PBE predicts that tetragonal PbTiO3 in P4mm, no. 99 has a volume per atom of 14.1 Å3/atom. Measurements on it find a volume of 12.63 Å³/atom (diffraction).

r²SCAN predicts that In2AlP3 in P3m1, no. 156 has a mass per unit volume of 4.050 g/cm3, a ⟨dNN⟩ of 2.455 angstrom, a lattice parameter a of 4.070 angstrom, a cell length c of 9.991 angstrom and an avg. NN distance at the P site (4 neighbors) of 2.495 angstrom.

PBE+rVV10L gives TiPtSi in Pnma, no. 62 (remark: doubtful: it includes the strain energy of another functional's geometry) an E_f of -1.02 eV/atom.

PBE+D2 gives Na2HCl in R-3m (+3% biaxial strain in the (0001) plane) a volume per atom of 18.3 Å3/atom.